crystal	space group	experiment	theory	remark	highest phonon wavenumber at q = 0 (without LO–TO splitting) [cm-1]
Tm2Mn2O7	Fd-3m, cubic	highest zone-centre phonon = 597 cm⁻¹ (powder, Raman)	r²SCAN+U	without LO-TO splitting	728
K4PbO4	P-1, triclinic	-	r²SCAN	without LO-TO splitting	570
Zn3WN4	Pmn21, orthorhombic	-	r²SCAN	without LO-TO splitting	889
Cu2PO4	P-1	-	PBEsol+U	without LO-TO splitting	1138